Compound; Space group; System; Functional; Remark; Result; measured
Hg2Pb; Fd-3m; -; DFT (PBE); -; "density ρ 12.23 g/cm^3; mean nearest-neighbour (NN) spacing 3.256 Å; a 8.710 Å; mean bond length between the Hg site and its 6 nearest neighbours 3.079 Å"; -
monoclinic SiO2 (silica); C2/c; -1.5% strain applied along the [010] axis; GLLB-SC; -; me* 0.58 m0; SiO2 (amorphous): electron mass = 0.5 m_e (film, tunnelling effective mass, thermally grown thin oxide, Fowler-Nordheim tunnelling)
trigonal LaYO3 (lanthanum yttrium oxide); P-3m1; -; DFT (PBE); -; E_form -3.47 eV atom⁻¹; -
trigonal Fe3Co4Ni2Si3; P-3m1; (0001)-plane biaxial strain: +2%; MACE-MPA-0 (machine-learned potential); -; "strain energy 11.56 meV atom⁻¹; mean in-plane stress (negative in compression) 8.019 GPa"; -
SbVC2; -; sheet, ε_biax = -1.2% in plane; r2SCAN meta-GGA; -; "strain energy 5.437 meV atom⁻¹; mean in-plane stress (σxx + σyy)/2 (negative in compression) -3.086 N/m"; -
InGa2As3; P3m1; -; r2SCAN meta-GGA; -; "elastic stiffness c33 137.6 GPa; elastic stiffness c44 35.02 GPa; Poisson's ratio (Hill) 0.255; Vickers hardness predicted by an empirical model 5.763 GPa; isotropic aggregate VP 4.643 km/s; polycrystalline transverse sound velocity 2.664 km/s"; -
rhombohedral ScInO3; R3c; -; DFT (PBEsol); -; "min. optical phonon freq. at Γ (imag. as negative) 140.8 cm⁻¹; orientationally averaged electronic relative permittivity εr,∞ 4.800; long-wavelength refractive index n∞ averaged over polarisation directions 2.191; extraordinary minus ordinary refractive index -0.070"; -
SnSi7; Amm2; +2% biaxial strain in the (001) plane, other dimensions held; DFT (PBEsol); "doubtful: differences from other cells or methods may come from unequal k-meshes, smearings or other settings; without LO-TO splitting"; ω_max(Γ) 465 cm⁻¹; -
cubic RuRhGa2; Fm-3m; -; DFT-LDA; -; incompressibility 230 GPa; -
monoclinic Cs3KAg2As2; Pm; -; PET-OMat-S (machine-learned potential); -; min. optical phonon freq. at Γ (imag. as negative) 36.71 cm⁻¹; -
In3GaSe3S; -; sheet, ε_biax = -0.75% in plane; PET-OMAD-S (machine-learned potential); -; min. optical phonon freq. at Γ (imag. as negative) 35.97 cm⁻¹; -
gamma′-NbCo3; -; (001)-plane biaxial strain: -2%; PET-OMAD-S (machine-learned potential); -; "strain energy 10.51 meV atom⁻¹; mean in-plane stress (negative in compression) -7.409 GPa"; -
tetragonal Mo2RuCo; P4/mmm; -; r2SCAN meta-GGA; -; "elastic stiffness c13 220.4 GPa; elastic stiffness c33 426.8 GPa; elastic stiffness c44 152.3 GPa; Poisson's ratio (Hill) 0.310; isotropic aggregate VP 6.478 km/s; polycrystalline transverse sound velocity 3.398 km/s"; -
Bi4S3Te3; C2/m; -; r2SCAN+rVV10; -; "density ρ 6.947 g/cm^3; mean nearest-neighbour (NN) spacing 2.853 Å; a 20.93 Å; lattice parameter b 4.196 Å; lattice parameter c 7.174 Å; conventional unit-cell parameter β 93.97 °"; -
Cd6S5Se; P3m1; -; DFT (PBEsol); -; E_form -0.60 eV atom⁻¹; -
monoclinic TiWNi2Si4; P2/m; 8 GPa; PET-OMat-S (machine-learned potential); -; atomic volume 12.7 Å³/atom; -
wurtzite SiGe; P63mc; -; PET-OMAD-S (machine-learned potential); -; atomic volume 21.2 Å³/atom; -
orthorhombic GaSn4; Ccce; -; DFT (PBEsol); doubtful; D(E) averaged from about 0.2 eV below to about 0.2 eV above EF 0.551 states/eV per atom; -
orthorhombic Ta3MoO8; Immm; 20 GPa; DFT (PBEsol); doubtful; maximum spin magnetic moment on a single atom 0.534 Bohr magnetons; -
Co2Rh; I4/mcm; -; PET-OMat-S (machine-learned potential); -; E_form 0.39 eV atom⁻¹; -
trigonal CdMg7S6Te2; P3m1; -; PET-OMat-S (machine-learned potential); -; "Hill shear modulus 16.07 GPa; aggregate Young's modulus Y (VRH) 43.25 GPa; elastic stiffness c11 70.92 GPa; elastic stiffness c12 37.34 GPa; elastic stiffness c13 31.67 GPa; elastic stiffness c33 76.95 GPa"; -
trigonal TiNb2MoN4; P-3m1; (0001)-plane biaxial strain: -1%; AM05; -; D(E) averaged from about 0.2 eV below to about 0.2 eV above EF 0.381 states/eV per atom; -
B3 aluminum arsenide; -; +1.5% strain applied along the [111] axis; HSE06@PBE; -; calculated bandgap energy 2.05 eV; unstrained AlAs (F-43m): band gap = 2.17 eV (298 K)
zinc-blende BP; F-43m; -; GFN1-xTB (tight binding); -; atomic volume 12.0 Å³/atom; volume = 11.77 Å³/atom (diffraction)
orthorhombic HfTi3O8; Pmmm; +0.8% strain applied along the [010] axis; r2SCAN meta-GGA; -; atomic volume 11.0 Å³/atom; -
PbSnBi2; P3m1; -; DFT-LDA; doubtful; mean Fermi velocity ⟨vF⟩ 5.729 10⁵ m/s; -
ZnSnPAs; I212121; -; DFT (PBE); -; atomic volume 24.7 Å³/atom; -
trigonal Ge2As2Te5; P-3m1; (0001)-plane biaxial strain: +1.2%; rVV10; doubtful: the gap is so narrow that the bands may be inverted; direction-averaged hole mass mh (harmonic mean) 0.128 m0; -
rhombohedral TiCrI6; R3; -; DFT (PBEsol); -; maximum spin magnetic moment on a single atom 3.208 Bohr magnetons; -
B2 CoGa; Pm-3m; -3% biaxial strain in the (001) plane; DFT (PBEsol); -; "D(E) averaged from about 0.2 eV below to about 0.2 eV above EF 0.509 states/eV per atom; mean Fermi velocity ⟨vF⟩ 3.556 10⁵ m/s; strain energy 6.582 meV atom⁻¹; mean in-plane stress (negative in compression) -3.482 GPa"; -
Sr2YTaO6; Amm2; -; DFT (PBE); -; calculated bandgap energy 2.43 eV; Sr2YTaO6 (P21/c): band gap = 4.7 eV (powder, diffuse reflectance)
tetragonal Pb2ZnN2; I4/mmm; 2.5 GPa; DFT (PBEsol); -; "a 3.815 Å; lattice parameter c 11.83 Å; density ρ 9.796 g/cm^3; mean nearest-neighbour (NN) spacing 2.017 Å; ΔV/V -4.079 %"; -